CsSb2O4(PO4) (C2/m): theory against experiment

Volume
- measured: 15.97 Å³/atom (diffraction)
- calculated, r2SCAN+rVV10: 16.07 Å³/atom
- calculated, r2SCAN: 16.26 Å³/atom